DFT results

Compound; Space group; Method; Remark; Result; lab value
Ga2 Pt3 Zn1; P4/mmm, no. 123; MACE-MPA-0 (machine-learned potential); -; "second-order elastic constant C11 161.8 GPa; second-order elastic constant C12 200.1 GPa; second-order elastic constant C13 147.2 GPa; second-order elastic constant C33 292.4 GPa; second-order elastic constant C44 35.89 GPa"; -
YGaAs2; P-4m2; PBEsol; doubtful: the cell is unstable against strain in DFT; "second-order elastic constant C11 81.79 GPa; second-order elastic constant C12 26.85 GPa; second-order elastic constant C13 48.23 GPa; second-order elastic constant C33 98.45 GPa; second-order elastic constant C44 -20.44 GPa"; -
PdPtGe; P4/nmm; SevenNet-0 (machine-learned potential); -; "second-order elastic constant C11 172.7 GPa; second-order elastic constant C12 149.4 GPa; second-order elastic constant C13 142.6 GPa; second-order elastic constant C33 230.7 GPa; second-order elastic constant C44 -77.14 GPa"; -
Cu1 K1 Li2 O2; I4/mmm, no. 139; SevenNet-l3i5 (machine-learned potential); -; "second-order elastic constant C11 58.83 GPa; second-order elastic constant C12 45.96 GPa; second-order elastic constant C13 32.48 GPa; second-order elastic constant C33 48.29 GPa; second-order elastic constant C44 -2.64 GPa"; -
Cu2Ga2Ge; P-3m1; MACE-MPA-0 (machine-learned potential); doubtful: the cell is unstable against strain in DFT; "second-order elastic constant C11 75.58 GPa; second-order elastic constant C12 77.96 GPa; second-order elastic constant C13 57.66 GPa; second-order elastic constant C33 61.08 GPa; second-order elastic constant C44 2.24 GPa"; -
Sr2MnWO6; I4/m; PBEsol; not the ground state; "second-order elastic constant C11 122.9 GPa; second-order elastic constant C12 -33.74 GPa; second-order elastic constant C13 61.36 GPa; second-order elastic constant C33 165.8 GPa; second-order elastic constant C44 -1.54 GPa; maximum atom-resolved spin moment 3.730 μB"; Sr2MnWO6 (P21/c): ordered moment 4.54 μB (for Mn, 2.4 K, neutron powder diffraction)
Y6CoO12; R-3; SevenNet-l3i5 (machine-learned potential); -; "second-order elastic constant C11 151.3 GPa; second-order elastic constant C12 165.8 GPa; second-order elastic constant C13 97.55 GPa; second-order elastic constant C33 196.1 GPa; second-order elastic constant C44 33.41 GPa"; -
Au2AgNiIn2; P-4m2; PET-OMat-S (machine-learned potential); doubtful: the cell is unstable against strain in DFT; "second-order elastic constant C11 72.19 GPa; second-order elastic constant C12 83.32 GPa; second-order elastic constant C13 77.36 GPa; second-order elastic constant C33 95.53 GPa; second-order elastic constant C44 11.38 GPa"; -
Ag1 Al1 Te2; R-3m, no. 166; PBEsol; -; "second-order elastic constant C11 62.94 GPa; second-order elastic constant C12 22.69 GPa; second-order elastic constant C13 26.08 GPa; second-order elastic constant C33 181.0 GPa; second-order elastic constant C44 0.70 GPa"; -
RbK4CuSb2; R-3m; SevenNet-0+D3(BJ) (machine-learned potential); -; "second-order elastic constant C11 30.94 GPa; second-order elastic constant C12 12.71 GPa; second-order elastic constant C13 8.88 GPa; second-order elastic constant C33 36.72 GPa; second-order elastic constant C44 -0.84 GPa"; -
Ga1 Mo2 Ni1; F-43m, no. 216; HSEsol; -; "second-order elastic constant C11 224.6 GPa; second-order elastic constant C12 238.4 GPa; second-order elastic constant C44 84.35 GPa"; -
Cd1 Ge1 K2 Te4; I-4, no. 82; LDA; doubtful: the cell is unstable against strain in DFT; "second-order elastic constant C11 43.96 GPa; second-order elastic constant C12 19.07 GPa; second-order elastic constant C13 14.87 GPa; second-order elastic constant C33 19.12 GPa; second-order elastic constant C44 7.06 GPa"; -